First-principles data

RbO3Cl (space group R3m, #160), using the RbO3Br cell parameters by GW (G₀W₀@PBE) → calculated smallest direct gap 8.816 eV
rocksalt LiCl (space group Fm-3m, #225) by HSE06@PBE → calculated smallest direct gap 7.765 eV; vs measured: band gap = 9.4 eV
BeLiAs (space group P4/nmm, #129) by GW (G₀W₀@PBE) → calculated smallest direct gap 1.984 eV
wurtzite AlN (space group P63mc, #186), -0.5% equibiaxial strain in (10-10) by HSE06+D3(BJ) → calculated smallest direct gap 5.583 eV; vs measured: unstrained AlN (wurtzite, P63mc): band gap = 6.2 eV (298 K)
B2NP (space group P3m1) by GFN1-xTB (tight binding) → calculated smallest direct gap 1.178 eV
PbFCl-type BaFCl by DFT (PBEsol) → calculated smallest direct gap 5.229 eV
ScGaAlN3 (space group P3m1) by DFT (PBEsol) → calculated smallest direct gap 1.955 eV
zinc-blende CdTe (space group F-43m), -1% uniaxial strain along [111] by DFT (PBE) → calculated smallest direct gap 0.716 eV; vs measured: unstrained CdTe (cubic, F-43m): band gap = 1.45 eV
Al3PSb2 (space group I-4m2, #119), +3.38% shear, axes [001] and [100] by revPBE+D3(BJ) → calculated smallest direct gap 0.859 eV
beta-SrCN2 (space group R-3m), +1.6% biaxial strain in the (0001) plane by mBJ → calculated smallest direct gap 5.591 eV
CuAu-ordered AlGaN2 by HSE06@PBE → calculated smallest direct gap 4.181 eV
GaIn2PSb2 (space group I-4m2, #119) by r2SCAN meta-GGA (remark: doubtful: the gap is so narrow that the bands may be crossed or inverted) → calculated smallest direct gap 0.024 eV
cubic BAs (space group F-43m), at 10 GPa by GW (G₀W₀@PBE) → calculated smallest direct gap 4.200 eV; vs measured: BAs (F-43m) at ambient pressure: smallest direct gap = 4.12 eV (298 K, ellipsometry)
2H-SiGe, -2.4% (0001) biaxial strain, out-of-plane dimension fixed by r2SCAN meta-GGA → calculated smallest direct gap 1.185 eV
Al3NP2 (space group P3m1, #156) by RPBE+D3(BJ) → calculated smallest direct gap 0.151 eV
AlBP2 (space group R3m, #160), under uniaxial strain of +2% in the [11-20] direction by GW (G₀W₀@PBE) → calculated smallest direct gap 2.105 eV
Cd2CaAs2 (space group P-3m1, #164), using the CaCd2P2 cell parameters by PBE0@PBE → calculated smallest direct gap 1.893 eV
zincblende InP (space group F-43m, #216) by HSE06 hybrid DFT → calculated smallest direct gap 1.286 eV; vs measured: band gap = 1.3 eV (p-type)
wurtzite LiI by BLYP → calculated smallest direct gap 4.351 eV; vs measured: LiI (P63mc): optical gap = 6.12 eV (film, exciton spectrum)
BN (space group F-43m), -0.5% biaxial strain in the (001) plane by PBE0 → calculated smallest direct gap 11.30 eV; vs measured: BN (hexagonal (h-BN), P63/mmc): smallest direct gap = 6.45 eV (film, doped, 300 K, photocurrent excitation spectroscopy)
Cs2GeCl6 (space group Fm-3m, #225) by HSE06@PBE → calculated smallest direct gap 3.509 eV
rocksalt ZnO (space group Fm-3m, #225) by GW (G₀W₀@LDA) → calculated smallest direct gap 3.807 eV; vs measured: ZnO (adamantine, P63mc): band gap = 3.3 eV (300 K)
SiC (space group P-6m2, #187), -1% equibiaxial strain in (0001) by rev-vdW-DF2 → calculated smallest direct gap 1.917 eV; vs measured: unstrained SiC (3C, F-43m): smallest direct gap = 6.0 eV (298 K)
Mg2CaSb2 (space group P-3m1, #164), -0.5% equibiaxial strain in (0001) by PBE0@PBE → calculated smallest direct gap 2.742 eV